1. FePS in P21/c: r2SCAN meta-GGA magnetic moment per atom 0.00 μ_B/atom
2. monoclinic AcNaS2 in P2/m: DFT (PBEsol) ΔHf -1.81 eV/atom
3. As in GaN: VASP (PBE+U) trap energy measured from the top of the valence band 0.2697 eV, h⁺ capture barrier 0.00325 eV, decimal logarithm of the coefficient of hole capture -6.29 cm³/s, luminescence photon energy 2.80 eV
4. SrAl2S4 in P21: an estimate of Eu²⁺'s light (r2SCAN+U ΔSCF and a learned potential's force constants, scaled to measurement) estimated Eem(Eu²⁺, 5d → 4f) 2.76 eV
5. orthorhombic SnLaLi in Pnma, (101) facet: RPBE ΔE_ads of undissociated N2 at the RPBE level -1.01 eV
6. 1.6 µm of AlGaAs2, doped to 1e15 cm⁻³: DFT (PBEsol) energy relative to the constituent binaries 4.4 meV atom⁻¹
7. Os4B5 in P63/mmc, interstitial H: r2SCAN meta-GGA interstitial hydrogen binding energy -1.48 eV, volume change on inserting one H atom 3.2 Å3, change in total magnetization of the cell upon insertion of one H atom 0.00 Bohr magnetons
8. Ba in Al6Ga30N36: HSE06 with charge correction, and PBE+U band edges corrected to HSE06 trap energy measured from the top of the valence band 1.412 eV
9. 6 µm of 3C-BN, doped to 2e15 cm⁻³: VASP (PBE) (remark: an upper limit) base-10 logarithm of the tunnel current density at breakdown -20 A/cm²
10. H3CO–Si(O)(O)–Si–CCH surface dimer under −1% strain: DFT (PBE) combined strain and steric hindrance energy 0.79 eV per dimer, E_ion 3.72 eV
11. rhombohedral AcYS2 in R-3m, temperature: 1200: PET-MAD mean linear thermal expansion coefficient from 300 to 1200 K by molecular dynamics with a universal interatomic potential 13.4 ppm/K, difference between the highest and lowest axial thermal expansion coefficients over 300–1200 K from molecular dynamics with a universal machine-learning potential 3.5 ppm/K
12. CuGaSe2 doped with lithium (10^16 atoms/cm³) and silver (10^20.7 atoms/cm³), grown in 10^−2 bar of hydrogen at 710 °C (anion share 1, copper share 0.8) and subsequently heat-treated at 400 °C: HSE (33% exact exchange) acceptor depth 0.0408 eV
13. three-coordinate oxygen vacancy neighboring lanthanum in HfO2 at a relative chemical potential Δμ(O) of −3.8 eV: our DFT code (r2SCAN, Freysoldt) (remark: Fermi level 2 eV below the conduction edge) energy cost of forming the defect 3.00 eV
14. orthorhombic In2Rh in Fddd: DFT (PBEsol) magnetic moment per atom 0.00 μ_B/atom
15. 1e15 cm⁻³ doped AlIn3P4 of thickness 0.7 µm: VASP (mBJ) (remark: an upper limit) base-10 logarithm of the tunnel current density at breakdown -20 A/cm²
16. LaAl2Ge2 in P-3m1: DFT (PBE) computed bandgap energy 0.00 eV; vs lab value: band gap 0 eV (a metal, no gap)
17. NV⁻ in diamond at (+1.25, +1.25, 0)% strain: PBE spin-spin tensor ZFS parameter D 2813 MHz
18. rhombohedral Ni3Gd in R-3m, (0001) facet: learned potential, on a structure that it relaxed and DFT didn't adsorption energy of atomic hydrogen with the structure optimized and evaluated by a machine-learning potential -0.76 eV, adsorption energy of atomic nitrogen with the structure optimized and evaluated by a machine-learning potential -0.91 eV, difference in adsorption energies Ead(H) − Ead(N) predicted by an ML potential on its own relaxed structures 0.15 eV
19. Hf4NS in P63/mmc, compare: mixture: DFT (PBEsol) PBEsol equilibrium volume 16.92 Å^3/atom, PBEsol formation enthalpy ΔHf at 0 K -1.193 eV/atom
20. rhombohedral BiTmS3 in R-3: HSE06 hybrid DFT (remark: 4f levels left out) computed minimum direct energy gap 2.68 eV
21. hexagonal SnCuSc in P6_3mc: r2SCAN meta-GGA modulus of elasticity in shear 62 GPa, Young's modulus 152 GPa
22. Ca(pyrazine)[Pt(CN)4]: our DFT code (PBE-D4) Eb(SO2) 62.6 kJ mol⁻¹, Eb(N2O) 31.6 kJ mol⁻¹, mass density 1.44 g cm⁻³, limiting pore aperture 3.3 Å
23. B20-type rhodium monogermanide: r2SCAN meta-GGA ΔHf -0.49 eV/atom; vs lab value: RhGe (Pnma): formation enthalpy -113.8 kJ/mol (direct synthesis calorimetry)
24. tetragonal CuLaI4 in I4_1/a: HSE06 hybrid DFT computed minimum direct energy gap 3.21 eV
25. tetragonal ScPa9 in P4/nmm: DFT (PBEsol) mass density 14.98 g cm⁻³, density of states at the Fermi level 2.41 per eV per atom
26. cubic MgCa26O27 in Fm-3m, temperature: 300, doping: 20: a constant relaxation time in r2SCAN Seebeck coefficient at 300 K and an electron concentration of 10²⁰ cm⁻³ in the constant relaxation time approximation -155 μV/K, thermopower at 300 K for hole doping of 10²⁰ cm⁻³ within the constant scattering time approximation 262 μV/K
27. cubic Rh3MgH4 in Pm-3m, (111) facet: r2SCAN+rVV10 surface energy 1.37 J m⁻²
28. beryllium-doped BAs with a dopant concentration of 10^18.5 cm⁻³, annealed at 575 °C after growth at 900 °C, an anion share of 0.25 and a hydrogen partial pressure of 10^−3 bar: VASP (PBEsol with hybrid band edges) (remark: an upper limit) log₁₀(compensating charge density/cm⁻³) 12
29. orthorhombic InLiF4 in Pbcn: r2SCAN meta-GGA ΔHf -2.95 eV/atom
30. orthorhombic Rh5Ba2B4 in Fddd: r2SCAN meta-GGA mass density 8.37 g cm⁻³, decomposition energy ΔEd (compound minus competing phases) 17 meV atom⁻¹, cohesion energy 5.60 eV/atom, density of states at the Fermi level 0.43 per eV per atom
31. rhombohedral TaSeS in R3m: r2SCAN+rVV10 average volume per atom 20.9 Å^3/atom
32. triclinic Nd2P2SeS in P-1: HSE06 hybrid DFT (remark: 4f levels left out) computed minimum direct energy gap 1.27 eV